## ordered In0.5Ga0.5N (#115), ε_biax = -1% in the (100) plane
HSE06 hybrid DFT results
calculated smallest direct gap: 1.407 eV
measured: In0.5Ga0.5N (alloy, wurtzite, P63mc): band gap 1.75 eV (film, 295 K, optical absorption)

## AlOCl (#59)
M06-2X results
calculated smallest direct gap: 10.30 eV

## Zr3Si4C7 (#160)
r2SCAN+rVV10+SOC results
calculated smallest direct gap: 1.069 eV

## AgAlSe2 (P3m1), +0.5% uniaxial strain along [1-100]
r2SCAN meta-GGA results
calculated smallest direct gap: 1.585 eV
measured: unstrained AgAlSe2 (I-42d): band gap 2.7 eV (powder, diffuse reflectance)